DFT-PBE gives open-framework Si (Si24) (Cmcm) (-1.5% biaxial strain in the (001) plane) an atomic volume of 21.6 Å^3/atom. Experiment gives unstrained Si (Fd-3m) a volume of 20.02 Å³/atom (300 K, diffraction). PET-OMAD-S+D3(BJ) (machine-learned potential) predicts that Hf3TiO8 (I-42m) (at 8 GPa) has an atomic volume of 10.1 Å^3/atom.